Compound  Method  Mean atomic volume [A^3/atom]  experiment
L21 InCu₂Zr  PET-OMAD-S (machine-learned potential)  16  volume 16.15 Å³/atom (diffraction)